Calculations on C3 Si2 [R3m, No. 160] (-3% biaxial strain in the (11-20) plane) with MACE-MPA-0 (machine-learned potential) yield a volume of 9.4 Å³/atom.
With revPBE+D3, we obtain for Se [P3121] a volume of 26.0 Å³/atom. In the lab, it shows a volume of 26.10 Å³/atom (diffraction).
Calculations on ordered Mg0.6Zn0.4O [R-3m, No. 166] with MACE-MPA-0+D3(BJ) (machine-learned potential) yield an elastic stiffness constant C44 of 77.89 GPa.
Calculations on wurtzite InSb [P63mc, No. 186] with DFT-LDA (remark: doubtful) yield an elastic stiffness constant C44 of 17.18 GPa, a Poisson's ratio from the Hill-averaged bulk and shear moduli of 0.308, a theoretical Vickers hardness (Hv, empirical model) of 3.119 GPa, an aggregate compressional wave velocity VP of 3.561 km/s, an aggregate shear-wave velocity VS of 1.875 km/s and a Debye temperature from elastic wave velocities of 193.7 K. In the lab, InSb (F-43m) shows a Poisson's ratio of 0.298 (isotropic average of measured elastic constants), a Knoop hardness of 2.16 GPa, a longitudinal speed of sound of 3.4 km/s and a transverse speed of sound of 1.91 km/s (293 K). In the lab, InSb (zincblende, F-43m) shows a Debye temperature of 203 K (300 K).
Calculations on W2Mo2S3Se5 [P3m1] with PBE+D3(BJ) yield a volume of 18.9 Å³/atom.
Calculations on Al2 Co3 Ge1 O8 [Imm2, No. 44] (-0.75% uniaxial strain along [100]) with GGA-PBEsol (remark: doubtful) yield a density of states within about 0.4 eV of the Fermi energy of 0.426 states/eV per atom and a spin polarisation near the Fermi level of -3.24 %.
Calculations on Mg2Cd2Se3Te [Cm] with GGA-PBE yield a me* of 0.13 mₑ.
Calculations on CdAl2Se2Te2 [C2] (+1.5% biaxial strain in the (001) plane) with HSE06@PBE yield a computed lowest direct band-gap energy E_dir of 2.288 eV.
With GFN1-xTB (tight binding), we obtain for gamma-Si3N4 a volume of 9.0 Å³/atom. Measurements on Si3N4 (P63/m) find a volume of 10.39 Å³/atom (200 K, diffraction).
With GGA-PBEsol, we obtain for a sheet of ZrMoS4 (+1.2% biaxial strain in its plane) a computed band gap Eg of 0.00 eV.
With GGA-PBE, we obtain for Ba3 O9 Sn1 Ti2 [P4/mmm, No. 123] a computed band gap Eg of 1.78 eV.
With PET-OMat-S (machine-learned potential), we obtain for Ge1 Si3 Ti2 Zr2 [Pm, No. 6] (+2.4% biaxial strain in the (100) plane, other dimensions held) an E(ε) − E(0) of 17.84 meV/atom and a ⟨σ∥⟩ (tension positive) of 6.762 GPa.